First-principles data

| compound | symmetry | system | experiment | theory | remark | result |
|---|---|---|---|---|---|---|
| monoclinic BePO3F | P2_1 | - | - | hybrid DFT (HSE06) | - | calculated smallest valence-to-conduction band separation at the same k-point 8.56 eV |
| orthorhombic ordered Ba0.5Sr0.5F2 | Pmn2_1 | - | - | DFT (r2SCAN) | - | average volume per atom 16.3 Å³ per atom |
| orthorhombic CrOsO4 | Cmmm | - | - | DFT (r2SCAN) | - | maximum on-site magnetic moment 2.27 μ_B; saturation magnetic polarisation J_s 0.00 T; Fermi-level spin polarization magnitude 0.0 %; energy advantage of parallel spin alignment over the best alternative arrangement -51 meV per magnetic atom |
| CaB2O4 | C2/c | no spin | CaB2O4 (calciborite, Pccn): density = 2.88 g/cm³ (directly measured, natural mineral) | r2SCAN+U | - | ρ 3.19 g/cm3 |
| tetragonal Rb2NiMnCl6 | P4/mmm | - | - | r2SCAN+U | - | formation energy -1.71 eV/atom |
| Th2ReC3 | Immm | - | - | DFT (r2SCAN) | - | ρ 11.76 g/cm3; cohesive energy 7.32 eV/atom; electronic density of states at the Fermi level N(E_F) 0.55 per eV per atom |
| CuFeO(PO4) | C2/c | - | - | r2SCAN+U | - | maximum on-site magnetic moment 4.01 μ_B; saturation magnetic polarisation J_s 0.00 T; energy advantage of parallel spin alignment over the best alternative arrangement -61 meV per magnetic atom |
| trigonal Zn2NiF6 | P-31m | - | - | r2SCAN+rVV10 | - | average volume per atom 10.9 Å³ per atom |
| Li7Cr2O2F9 | C2/m | - | - | r2SCAN+rVV10 | - | formation energy -2.99 eV/atom |
| monoclinic Rb4Na2Pd3H6 | C2/m | - | - | DFT (r2SCAN) | - | formation energy -0.27 eV/atom |
| orthorhombic Cs2SnI4Br2 | Imm2 | - | - | r2SCAN+rVV10 | - | ρ 4.73 g/cm3; energy above the lowest-energy combination of other phases 11 meV atom⁻¹; cohesive energy 2.73 eV/atom |
| trigonal Li6Mn5O12 | P-31m | - | - | r2SCAN+U | the magnetic order is undecided | magnetic moment per atom 0.22 Bohr magnetons per atom |
| monoclinic HgTi2N2Cl4 | P2_1/c | - | - | DFT (r2SCAN) | - | average volume per atom 21.3 Å³ per atom |
| LuFe2O4 | Pm | - | - | r2SCAN+U | - | formation energy -2.41 eV/atom |
| cubic CaPb3Se4 | Pm-3m | - | - | r2SCAN+rVV10 | - | average volume per atom 28.3 Å³ per atom |
| monoclinic K4MnPtS4 | C2/c | - | - | DFT (r2SCAN) | - | average volume per atom 25.1 Å³ per atom |
| orthorhombic In2PS | Amm2 | - | - | DFT (r2SCAN) | - | ρ 4.36 g/cm3; energy above the lowest-energy combination of other phases 36 meV atom⁻¹; cohesive energy 3.29 eV/atom |
| monoclinic Hf7O11N2 | C2/m | - | - | DFT (PBE) | - | magnetic moment per atom 0.00 Bohr magnetons per atom |
| cubic Er6Y2Se7 | Fm-3m | - | - | DFT (r2SCAN) | 4f moments left out | magnetic moment per atom 0.00 Bohr magnetons per atom |
| NiAl2O4 | Imma | - | - | DFT (PBE) | - | magnetic moment per atom 0.00 Bohr magnetons per atom |
| orthorhombic KCuZrSe3 | Cmcm | - | - | hybrid DFT (HSE06) | - | magnetic moment per atom 0.00 Bohr magnetons per atom |
| CaAl3GeS5 | P-3m1 | start: HSE06 | - | G0W0 from HSE06 | - | min. E_g^dir (G0W0, HSE06 start) 1.71 eV; excess of the smallest direct quasiparticle bandgap over the fundamental one in one-shot GW from HSE06 0.00 eV |
| trigonal HSi2O3Cl | P3 | - | - | r2SCAN+rVV10 | - | formation energy -2.19 eV/atom |
| ZrReMn | Imma | - | - | DFT (PBE) | - | average volume per atom 16.2 Å³ per atom |
| tetragonal Cs3Hf2F11 | I4/mmm | - | - | DFT (r2SCAN) | - | average volume per atom 22.2 Å³ per atom |
| tetragonal IrPb2 | I4/mcm | - | - | DFT (r2SCAN) | - | formation energy 0.14 eV/atom |
| tetragonal HgPtF4 | I4/mcm | - | - | DFT (r2SCAN) | - | ρ 9.24 g/cm3; energy above the lowest-energy combination of other phases 95 meV atom⁻¹; cohesive energy 2.98 eV/atom |
| triclinic TlLaF6 | P1 | - | - | DFT (r2SCAN) | - | average volume per atom 12.8 Å³ per atom |
| rhombohedral Th13Co8Au6Sn13 | R3 | - | - | DFT (r2SCAN) | - | magnetic moment per atom 0.00 Bohr magnetons per atom |
| monoclinic ordered Hf0.5Ti0.5O2 | C2/m | - | - | DFT (r2SCAN) | - | calculated smallest valence-to-conduction band separation at the same k-point 3.42 eV |
| tetragonal TlS | I4/mcm | - | volume = 25.76 Å³/atom (diffraction) | HSEsol | - | average volume per atom 25.5 Å³ per atom |
| orthorhombic ordered Na0.5Li0.5MgH3 | Pmc2_1 | - | - | DFT (r2SCAN) | - | magnetic moment per atom 0.00 Bohr magnetons per atom |